Calculated properties

When trigonal In3Al3N4As2 (space group P3m1) is calculated with PET-OMAD-S (machine-learned potential), the volume is 16.7 Å³/atom. We ran PET-MAD-S 1.6 (machine-learned potential) on trigonal zirconium tantalum tungsten carbide (ZrTaWC3) (space group P-3m1) and found that its volume is 11.4 Å³/atom. We ran PBEsol on trigonal intermetallic Pd4Au3Ag2In3 (space group P-3m1) (at 12 GPa) and found that its volume is 15.7 Å³/atom. When rhombohedral cobalt nickel silicide (CoNi4Si10) (space group R-3m) (+0.75% uniaxial strain along [0001]) is calculated with PBE, the volume is 13.3 Å³/atom. We ran LDA on CdGeS2 (space group I4/mcm) and found that its volume is 23.4 Å³/atom. We ran optB88-vdW on BiCoO2S (space group Pmm2) (at 3 GPa) and found that its volume is 14.3 Å³/atom. We ran PBE on HgIn2Se4 (space group I-4) and found that its volume is 30.4 Å³/atom. Experimentally, it has a volume of 28.00 Å³/atom (diffraction). When orthorhombic silver copper sulfide (AgCuS) (space group Cmcm) is calculated with PBE, the volume is 19.2 Å³/atom. Experiment gives it a volume of 18.00 Å³/atom (diffraction). When rhombohedral lead mercury magnesium telluride (Pb3HgMgTe5) (space group R3m) is calculated with PBE, the volume is 32.4 Å³/atom. When beta-NiAl (+2% uniaxial strain along [111]) is calculated with LDA, the volume is 11.4 Å³/atom. As measured, unstrained NiAl (Pm-3m) has a volume of 11.96 Å³/atom (diffraction). We ran PBE on rhombohedral GeSi7C8 (space group R3m) (-3% uniaxial strain along [0001]) and found that its volume is 10.4 Å³/atom. We ran r2SCAN on PbVO3 (space group P4mm) and found that its volume is 13.6 Å³/atom. Experiment gives it a volume of 13.49 Å³/atom (293 K, diffraction). When hexagonal intermetallic Ru9Pt (space group P-6m2) (-1% biaxial strain in the (10-10) plane) is calculated with r2SCAN, the volume is 13.5 Å³/atom. When tetragonal SnZr2SiO8 (space group P-42m) (at 7.5 GPa) is calculated with PBEsol, the volume is 10.2 Å³/atom. When cubic cadmium mercury telluride (Cd3HgTe4) (space group P-43m) (-1% biaxial strain in the (001) plane) is calculated with PET-OMat-S+D3(BJ) (machine-learned potential), the volume is 34.7 Å³/atom. When hexagonal Be2InN2Cl (space group P-6m2) is calculated with SevenNet-l3i5+D3(BJ) (machine-learned potential), the volume is 10.9 Å³/atom. When rhombohedral gallium aluminum oxide (GaAlO3) (space group R3m) (+2% biaxial strain in the (0001) plane) is calculated with PBEsol, the volume is 10.0 Å³/atom. When trigonal Ga2CS (space group P3m1) (+1% biaxial strain in the (0001) plane) is calculated with PBE, the volume is 17.2 Å³/atom. We ran PET-MAD-S 1.6+D3(BJ) (machine-learned potential) on trigonal Mo2SeTe3 (space group P3m1) (+1% uniaxial strain along [11-20]) and found that its volume is 24.4 Å³/atom. We ran PBE+D3(BJ) on trigonal Hf2S2SeTe (space group P3m1) and found that its volume is 23.8 Å³/atom. We ran PET-MAD-S 1.6+D3(BJ) (machine-learned potential) on Sn2S3Se (space group P3m1) (-1% biaxial strain in the (0001) plane) and found that its volume is 23.5 Å³/atom. We ran PBEsol on Sb3N5 (space group Cmcm) (+2.4% uniaxial strain along [001]) and found that its volume is 13.9 Å³/atom. When monoclinic magnesium zinc oxide (MgZn2O3) (space group Cm) (-2% uniaxial strain along [010]) is calculated with rigid-ion Morse (force field), the volume is 11.7 Å³/atom. We ran PBEsol on tetragonal strontium hafnium manganese oxide (Sr2HfMnO6) (space group P4/mmm) (+4.5% uniaxial strain along [100]) (remark: not the ground state) and found that its volume is 12.8 Å³/atom. We ran PBEsol on ScGaAlN3 (space group I4mm) and found that its volume is 9.8 Å³/atom. When cubic intermetallic Ti2CrPt (space group Fm-3m) is calculated with PBEsol, the volume is 14.2 Å³/atom. We ran SevenNet-l3i5 (machine-learned potential) on orthorhombic La2SiGe (space group Pmn21) and found that its volume is 26.5 Å³/atom. When Sr2RhO2S2 (space group Imm2) (-1.5% uniaxial strain along [001]) is calculated with PBE, the volume is 18.6 Å³/atom. When In2AlBi3 (space group P3m1) is calculated with LDA, the volume is 34.9 Å³/atom. When orthorhombic calcium lead zirconium oxide (CaPbZr2O6) (space group Pmm2) (at 2.5 GPa) is calculated with PBE, the volume is 14.4 Å³/atom. When tetragonal yttrium scandium aluminum oxide (Y2ScAlO6) (space group I4/m) is calculated with PBEsol, the volume is 11.1 Å³/atom. We ran PET-MAD-S 1.6 (machine-learned potential) on trigonal cadmium zinc sulfide (CdZnS2) (space group P3m1) (P3m1 order with 12% unlike pairs) and found that its volume is 22.4 Å³/atom.